DFT results

At the r²SCAN+rVV10 level, MoS2 (R-3m) shows a volume of 19.6 Å³/atom. As measured, MoS2 (R3m) has a volume of 17.61 Å³/atom (diffraction).